{"compound": "Mn3WO6", "space_group": "R-3", "system": "-1.5% uniaxial strain along [11-20]", "method": "LDA+U+SOC", "remark": "not the ground state", "magnetization M [μ_B/atom]": 1.50}
{"compound": "Mo5Ru", "space_group": "C2/m", "method": "GGA-PBEsol", "formation enthalpy [eV per atom]": 0.24}
{"compound": "FeAlGe", "space_group": "P42/mmc", "method": "SevenNet-0 (machine-learned potential)", "remark": "without LO-TO splitting", "top zone-centre optical mode [cm-1]": 325}
{"compound": "Al2SnSe", "space_group": "I-42d", "method": "GGA-PBEsol", "calculated band-gap energy [eV]": 0.87}
{"compound": "MgZnMo2O8", "space_group": "P2", "system": "+1.5% shear strain between [010] and [001]", "method": "PET-OMAD-S (machine-learned potential)", "strain energy per atom [meV/atom]": 0.392, "shearing stress [GPa]": 0.753}
{"compound": "Hf2VGe2", "space_group": "P4/mbm", "method": "SG4", "average volume per atom [Å3/atom]": 16.8}
{"compound": "CuAg7", "space_group": "Fm-3m", "system": "+2% biaxial strain in the (100) plane, other dimensions held", "method": "GGA-PBEsol", "N(E) within ~0.2 eV of E_F [states/eV per atom]": 0.278, "strain energy per atom [meV/atom]": 10.19, "direction-averaged in-plane stress σ_ip (positive for tension) [GPa]": 4.951}
{"compound": "GdAu6Si2", "space_group": "P4/mmm", "method": "GGA-PBEsol", "calculated band-gap energy [eV]": 0.00}
{"compound": "YScSb", "space_group": "P4/nmm", "method": "WC", "lowest optical-branch frequency at the BZ center (negative for an imaginary mode) [cm-1]": 83.38}
{"compound": "In3Al2N2P3", "space_group": "R3m", "system": "-1% biaxial strain in the (0001) plane", "method": "HSE", "calculated band-gap energy [eV]": 0.00}
{"compound": "RuAsSe", "space_group": "P21", "method": "r2SCAN-L", "harmonic mean of the directional hole effective masses [m_e]": 0.946}
{"compound": "Ti3Ru2Cu", "space_group": "I4/mmm", "system": "I4/mmm order with 67% unlike pairs", "method": "LDA", "remark": "doubtful: it includes the strain energy of another functional's geometry", "E − E(P4/mmm ordering) [meV/atom]": 20.59}
{"compound": "tetragonal CaTiO3", "space_group": "I4/mcm", "system": "-0.75% uniaxial strain along [110]", "method": "GGA-PBEsol", "remark": "doubtful", "harmonic mean of the directional hole effective masses [m_e]": 0.690}
{"compound": "Sn5Pb2Si3", "space_group": "Imm2", "system": "+1% biaxial strain in the (001) plane, other dimensions held", "method": "r²SCAN", "N(E) within ~0.2 eV of E_F [states/eV per atom]": 0.152}
{"compound": "Hf3ZrCu4", "space_group": "P4/mmm", "method": "r²SCAN", "remark": "doubtful", "average volume per atom [Å3/atom]": 16.8}
{"compound": "CrRhNi2", "space_group": "F222", "system": "-2.4% biaxial strain in the (001) plane", "method": "LAK", "N(E) within ~0.4 eV of E_F [states/eV per atom]": 0.981, "spin polarization P close to the Fermi level [%]": -25.71, "largest on-site spin moment [μB]": 2.985}
{"compound": "Ta4Fe5Ge", "space_group": "P4/mmm", "system": "on the lattice of V4Fe5Ge", "method": "GGA-PBEsol", "N(E) within ~0.2 eV of E_F [states/eV per atom]": 0.703, "spin polarization P close to the Fermi level [%]": 54.68, "largest on-site spin moment [μB]": 0.818}
{"compound": "α-Mg2C3", "system": "at 12 GPa", "method": "AM05", "average electron effective mass [m_e]": 0.44}
{"compound": "Sc6CuTeSe", "space_group": "P-62m", "method": "LDA", "N(E) within ~0.4 eV of E_F [states/eV per atom]": 1.173}
{"compound": "Sc6MoO12", "space_group": "R-3", "method": "GGA-PBEsol", "calculated lowest direct band-gap energy E_dir [eV]": 2.623}
{"compound": "TiNb2Ru4Al", "space_group": "R-3m", "method": "MS-PBEl", "average volume per atom [Å3/atom]": 14.8}
{"compound": "NpCl3", "space_group": "P63/m", "method": "AM05+U+SOC", "largest on-site spin moment [μB]": 3.656, "largest magnitude of the atomic orbital moment μ_L [μB]": 2.713}
{"compound": "MnPtNi2", "space_group": "P4/mmm", "method": "GGA-PBEsol", "N(E) within ~0.2 eV of E_F [states/eV per atom]": 1.074, "spin polarization P close to the Fermi level [%]": 17.83, "Voigt–Reuss–Hill shear modulus [GPa]": 103.4, "Hill-averaged Young's modulus [GPa]": 267.0, "c11 [GPa]": 300.5, "c12 [GPa]": 177.7}
{"compound": "LaV2O6", "space_group": "C2/m", "system": "on the lattice of ScV2O6", "method": "r²SCAN", "N(E) within ~0.2 eV of E_F [states/eV per atom]": 0.411, "spin polarization P close to the Fermi level [%]": 100, "largest on-site spin moment [μB]": 0.526}
{"compound": "TiAl2", "space_group": "P6422", "experimental value": "TiAl2 (Cmmm): volume 16.09 Å³/atom (diffraction)", "method": "GGA-PBEsol", "average volume per atom [Å3/atom]": 16.5}
{"compound": "ZnPb4S3Se2", "space_group": "I4/mmm", "method": "PET-OMAD-S (machine-learned potential)", "average volume per atom [Å3/atom]": 25.5}
{"compound": "TiZr2Cu", "space_group": "P4mm", "system": "on the lattice of TiMo2Cu", "method": "r²SCAN", "calculated band-gap energy [eV]": 0.00}
{"compound": "Pt2S2SeTe", "space_group": "P21/m", "system": "at 0.5 GPa", "method": "r2SCAN+D3(BJ)", "N(E) within ~0.4 eV of E_F [states/eV per atom]": 0.199}
{"compound": "Mg3Cd2ZnSe6", "space_group": "P3m1", "method": "HSE", "calculated band-gap energy [eV]": 2.12}
{"compound": "SnZn4Se2Te3", "space_group": "R3m", "method": "GGA-PBEsol", "crystallographic density D_x [g/cm3]": 6.087, "average distance from each atom to its closest neighbor [Å]": 2.616, "unit cell dimension a [Å]": 4.119, "lattice constant c [Å]": 51.31, "average distance from the Zn site to its 6 nearest neighbors [Å]": 2.859}
{"compound": "Cu6MgGe", "space_group": "P4/mmm", "method": "rMS-RPBEl", "remark": "doubtful: it includes the strain energy of another functional's geometry", "formation enthalpy [eV per atom]": -0.05}
{"compound": "Pd4Cu3Pb", "space_group": "I4/mmm", "method": "PET-MAD-S 1.6 (machine-learned potential)", "c44 [GPa]": 62.38, "ν (Hill average)": 0.353, "polycrystalline longitudinal sound velocity [km s⁻¹]": 4.077, "speed of sound (shear waves, polycrystal) [km s⁻¹]": 1.942, "elastic Debye temperature θ_D [K]": 265.2}